DFT results

ordered W0.5Mo0.5S2, two-dimensional crystal; Stillinger-Weber (force field) (remark: without LO-TO splitting); highest zone-center phonon: 498 cm⁻¹
2H-copper gallium oxide (space group P63/mmc, #194), -1% biaxial strain in the (0001) plane; PBE (remark: without LO-TO splitting); highest zone-center phonon: 721 cm⁻¹; vs observed: unstrained CuGaO2 (rhombohedral delafossite, R-3m): highest zone-centre phonon = 729 cm⁻¹ (Raman spectroscopy)
Mn2AsCl (space group P-6m2, #187); MACE-MPA-0 (machine-learned potential) (remark: without LO-TO splitting); highest zone-center phonon: 223 cm⁻¹
fluorite-type Al2Cu (space group Fm-3m), -3% biaxial strain in the (001) plane; LDA (remark: without LO-TO splitting); highest zone-center phonon: 339 cm⁻¹
BaFI (space group F-43m), at 4 GPa; PBE (remark: without LO-TO splitting); highest zone-center phonon: 144 cm⁻¹
lanthanum oxide (La2O3) (space group P6/mmm, #191), started as P321; PBE (remark: without LO-TO splitting); highest zone-center phonon: 554 cm⁻¹; vs observed: La2O3 (P-3m1): highest zone-centre phonon = 408 cm⁻¹ (single crystal, Raman spectroscopy)
cubic TiS2 (space group Fd-3m), +2.25% biaxial strain in the (001) plane; GFN1-xTB (tight binding) (remark: without LO-TO splitting); highest zone-center phonon: 329 cm⁻¹
SiGe7 (space group P-43m); r2SCAN (remark: without LO-TO splitting); highest zone-center phonon: 388 cm⁻¹
zinc aluminate (ZnAl2O4) (space group Fd-3m, #227), on the lattice of ZnGa2O4; SevenNet-l3i5 (machine-learned potential) (remark: without LO-TO splitting); highest zone-center phonon: 657 cm⁻¹; vs observed: unstrained ZnAl2O4 (Fd-3m): highest zone-centre phonon = 758 cm⁻¹ (single crystal, Raman)
calcium zinc fluoride Ca3ZnF8 (space group Cmmm, #65); AM05 (remark: without LO-TO splitting); highest zone-center phonon: 400 cm⁻¹
GeS, sheet; PBE (remark: without LO-TO splitting); highest zone-center phonon: 335 cm⁻¹
silver lithium copper telluride AgLiCu2Te2 (space group P-3m1, #164); PBE (remark: without LO-TO splitting); highest zone-center phonon: 347 cm⁻¹